AlN (112̄0), 7.8 Å thick film
functional: PET-OMat-S+D3(BJ) (machine-learned potential)
surface formation energy: 2.7 J/m2

InSc₅N₆ (100) (No. 12), 20.5 Å thick film
functional: GGA-PBE
⟨dNN⟩: 2.233 Å
z_max − z_min of the slab's atomic positions: 18.34 Å
smallest interatomic separation: 2.202 Å

Hf₂Si (No. 140)
functional: LDA
calculated energy gap: 0.0 eV

orthorhombic PtSi
functional: GGA-PBEsol
cell parameter a: 5.589 Å
unit cell dimension b: 3.601 Å
cell length c: 5.942 Å
mass density: 12.39 g/cc
⟨dNN⟩: 2.427 Å
smallest interatomic separation: 2.427 Å
experimental value: a = 5.577 Å (diffraction, on the paper's own axes), density 12.4 g/cm³ (300 K)

MoMgPbSrO₆ (No. 82)
functional: AM05
remark: doubtful: the cell and its end members may not have kept one structure
ΔE_mix vs. I4/m Sr₂MgMoO₆ and I4/m Pb₂MgMoO₆: -1.456 meV atom⁻¹

B2 AlNi (110) (No. 221), 18.4 Å thick film
functional: LDA
D(E) averaged from about 0.2 eV below to about 0.2 eV above EF: 0.466 states/eV per atom

D019 Co₃Mo (101̄0) (No. 194), 13.3 Å thick film
functional: RPBE
remark: doubtful: it includes the strain energy of another functional's geometry
surface formation energy: 2.8 J/m2

TiZrNTe2, Hf substituting for Zr in a sheet, 1 in 7
functional: GGA-PBEsol
substitution energy E_sub: 0.2 eV

GeSi₄C (112̄0) (No. 156), 5.4 Å thick film
functional: GGA-PBEsol
⟨dNN⟩: 2.132 Å
z_max − z_min of the slab's atomic positions: 4.596 Å
smallest interatomic separation: 1.586 Å

Ta₂O₅ (010) (No. 65), 13.0 Å thick film
functional: GGA-PBE
remark: doubtful: it includes the strain energy of another functional's geometry
surface formation energy: 0.6 J/m2

GaBP₂ (112̄0) (No. 156), 5.2 Å thick film
functional: GGA-PBEsol
surface formation energy: 0.8 J/m2

Bi₂Y₂Se₃Te₃ (No. 8), two-dimensional structure, 2L
functional: PBE+D3(BJ)
⟨dNN⟩: 2.928 Å
thickness t measured between outermost atomic centres: 17.18 Å
average layer spacing d_avg: 10.01 Å

W₃GeSi₅ (No. 8), As-on-Si substitution (site 1 of 5), site fraction 1/15
functional: GGA-PBE
D(E) averaged from about 0.4 eV below to about 0.4 eV above EF: 0.184 states/eV per atom

Sn₃CuAu₂ (No. 36)
functional: LDA
D(E) averaged from about 0.4 eV below to about 0.4 eV above EF: 0.352 states/eV per atom

AlPS4 (P-42c)
functional: HSE06@PBE
calculated widest DOS gap near the Fermi level EF: 3.510 eV
calculated E_LUMO − E_HOMO: 3.510 eV

CuPt-ordered InGaSb2 (R3m)
functional: SevenNet-l3i5 (machine-learned potential)
elastic modulus C44: 12.58 GPa
Poisson's ratio (Voigt–Reuss–Hill average): 0.303
longitudinal sound speed in the polycrystalline material: 3.106 km/s
transverse wave speed cT in a polycrystalline solid: 1.650 km/s
Debye temperature ΘD from the average sound velocity: 170.6 K

RuWO₄ (100) (No. 65), 6.8 Å thick film
functional: GGA-PBE
⟨dNN⟩: 1.899 Å
z_max − z_min of the slab's atomic positions: 6.727 Å
smallest interatomic separation: 1.784 Å

LaPtNiSi2 (I4mm), (100) surface, 8.3 Å film
functional: GGA-PBEsol
⟨dNN⟩: 2.483 Å
z_max − z_min of the slab's atomic positions: 6.269 Å
smallest interatomic separation: 2.256 Å

InP (110), 16.6 Å thick film
functional: HSE06@PBE
conduction band minimum below the vacuum level: 3.9 eV
experimental value: electron affinity 4.4 eV ((110) face, derived from the photoelectric threshold)

beta-Si₃N₄
functional: PBE+D3(BJ)
V/N: 11 Å^3/atom
experimental value: volume 10.39 Å³/atom (150 K, diffraction)

GeS₂ (No. 72)
functional: PET-OMAD-S (machine-learned potential)
remark: doubtful: it includes the strain energy of another functional's geometry
formation energy: -0.3 eV/atom
experimental value: GeS2 (P21/c): formation enthalpy -125 kJ/mol (at 298 K, by fluorine bomb calorimetry)

Ru₂YSi₂ (100) (No. 139), 4.1 Å thick film
functional: r²SCAN
surface formation energy: 2.4 J/m2

CeTe (No. 225)
functional: GGA-PBEsol
V/N: 30 Å^3/atom
experimental value: volume 31.95 Å³/atom (diffraction)

InSc₂YN₄ (No. 119)
functional: GGA-PBEsol
cell parameter a: 4.623 Å
cell length c: 9.232 Å

NaCl-type LiI (001), 11.8 Å thick film
functional: LDA
remark: doubtful: it includes the strain energy of another functional's geometry
surface formation energy: 0.2 J/m2

B3 AlP (110), 9.7 Å thick film
functional: r²SCAN
remark: doubtful: it includes the strain energy of another functional's geometry
surface formation energy: 1.0 J/m2

Al₃CuNi (No. 156)
functional: SevenNet-l3i5 (machine-learned potential)
V/N: 14 Å^3/atom

Nb₃TaP₄ (No. 5)
functional: GGA-PBE
mean separation ⟨d⟩ between niobium and its 6 closest neighbors: 2.544 Å
mean separation ⟨d⟩ between tantalum and its 6 closest neighbors: 2.543 Å

Sn₂AuPd (101̄0) (No. 164), 14.6 Å thick film
functional: r²SCAN
remark: doubtful: it includes the strain energy of another functional's geometry
surface formation energy: 0.8 J/m2

Sb₂Se₃ (No. 62)
functional: PET-OMat-S+D3(BJ) (machine-learned potential)
V/N: 26 Å^3/atom
experimental value: volume 26.92 Å³/atom (diffraction)

t-HfO₂ (100), 5.3 Å thick film
functional: GGA-PBEsol
conduction band minimum below the vacuum level: 2.1 eV
experimental value: HfO2 (phase not stated): electron affinity 2.7 eV

ZrSiN2O (Cc)
functional: GGA-PBE
mass density: 3.466 g/cc
⟨dNN⟩: 1.740 Å
cell parameter a: 10.16 Å
unit cell dimension b: 5.723 Å
cell length c: 5.382 Å
cell angle beta (conventional cell): 91.37 deg